First-principles data

InGa2P3 (R3), P = 1.5 GPa | GFN1-xTB (tight binding) | cell volume per atom 23 Å³ per atom
Ni2PdIn3 (Cmmm), P = 12 GPa | PET-OMAD-S (machine-learned potential) | cell volume per atom 16 Å³ per atom
KLi2AuO2 (P1) | PBE | effective mass of electrons 1.11 m_e
CsNaCl2 (R-3m), -1.5% biaxial strain in the (0001) plane | PBE | static dielectric constant 7
SnAl6 (C2/m) | PBEsol (remark: doubtful: the k-mesh, or the interpolation on it, may be too coarse) | density of states N(E) averaged over approximately EF ± 0.2 eV 0.439 states/eV per atom
In5AlP6 (P-4m2), P = 1.5 GPa | vdW-DF (remark: doubtful: the result may owe much to the strain of another method's geometry) | calculated minimum direct band gap 1.273 eV
WHfS2Te2 (P-6m2), -2% biaxial strain in the (0001) plane | rev-vdW-DF2 | out-of-plane strain ε⊥ for the (0001) orientation 1.326 %
Al4AsN3 (P-43m) | PBEsol | cell volume per atom 13 Å³ per atom
L10 NiFe | LAK | density of states N(E) averaged over approximately EF ± 0.2 eV 0.589 states/eV per atom | avg. Fermi velocity vF 5.258 10⁵ m/s | spin polarisation near the Fermi level -59.18 % | maximum site-projected spin moment 3.013 μB; vs experiment: Fe0.5Ni0.5 (alloy, Fm-3m): ordered moment 2.54 μB (single crystal, for Fe, 300 K, disordered, neutron scattering)
Ta5VC6 (P-3m1) | PET-MAD-S 1.6 (machine-learned potential) | shear modulus (VRH average) 152.0 GPa | E_Hill 379.3 GPa | elastic modulus C11 444.5 GPa | elastic modulus C12 131.6 GPa | elastic modulus C13 178.2 GPa | elastic modulus C33 386.6 GPa
paraelectric LiNbO3, P = 4 GPa | HSE06@PBE | calculated minimum direct band gap 4.667 eV; vs experiment: LiNbO3 (R3c) at ambient pressure: smallest direct gap 4.0 eV (single crystal, 298 K, direct transition)
Fe2GaO4 (Imma), +2.4% biaxial strain in the (001) plane, other dimensions held | PBE | total magnetic moment per atom 0.0 μ_B/atom; vs experiment: unstrained Fe2GaO4 (spinel, Fd-3m): saturation moment per atom 0.679 μB (quenched)
CdInGe (F-43m) | revPBE | calculated energy gap 0.0 eV
WMoS4, two-dimensional crystal, uniaxial strain of +3% in the sheet plane, transverse to the shortest primitive vector, no Poisson relaxation | Stillinger-Weber (force field) (remark: without LO-TO splitting) | top zone-centre optical mode 498 1/cm
InBP2 (P3m1) | revPBE | density of states N(E) averaged over approximately EF ± 0.2 eV 0.085 states/eV per atom
In2AlAs3 (P3m1), uniaxial [1-100] strain of -1% | GW (G0W0@PBE) | calculated minimum direct band gap 0.801 eV
Ta3Nb3AsP5 (Cm), -1.2% uniaxial strain along [001] | PBEsol | calculated energy gap 0.0 eV
Sr3CaSe4 (Cmmm) | PBE | B0 43 GPa
TiSiC2 (Cm), ordered Pm structure with 50% unlike-atom pairs | PBE0 (remark: doubtful: it includes the strain energy of another functional's geometry) | configurational energy (R3m ordering taken as zero) -0.010 meV/atom
tiemannite (HgSe), P = 1 GPa | PBE+D3 | cell volume per atom 29 Å³ per atom; vs experiment: HgSe (F-43m) at ambient pressure: volume 28.15 Å³/atom (diffraction)
SnGe3Se2Te2 (Pm) | rVV10 | E_form -0.2 eV atom⁻¹
PbSi (Fm-3m) | RPBE (remark: doubtful: it includes the strain energy of another functional's geometry) | total-energy difference E − E_I-4m2 -19.29 meV/atom
Al4AsSb3 (R3m), +3% (0001) biaxial strain | PBE0 | calculated energy gap 1.3 eV
GaAlAsP (Pm), -4.5% uniaxial strain along [010], other dimensions held | PBE | mh* (harmonic average over directions) 0.236 m_e
L11 PtCu (R-3m) | PBEsol | avg. Fermi velocity vF 7.489 10⁵ m/s | total-energy difference E − E_Amm2 -233.5 meV/atom
Zr3Hf3N8 (Imm2) | PBE | calculated energy gap 0.7 eV
La2ScLuO6 (Pm), -1% uniaxial strain along [001] | PBE | calculated energy gap 3.7 eV
KBiZr2O6 (Pmm2), P = 5 GPa | PBE | cell volume per atom 14 Å³ per atom
SrMnSnO4 (P2_12_12_1) | PBE+U | cell volume per atom 16 Å³ per atom
GeF2 (Pnma) | rev-vdW-DF2 | E_form -2.2 eV atom⁻¹; vs experiment: GeF2 (P212121): formation enthalpy -157.3 kcal/mol (single crystal, 298 K, fluorine bomb calorimetry)
PbSi2N4 (I-42d) | PBE | effective mass of electrons 0.27 m_e
MnFe3Co2Ni2 (Fmmm), -1% (001) biaxial strain | PET-OMat-S (machine-learned potential) | cell volume per atom 11 Å³ per atom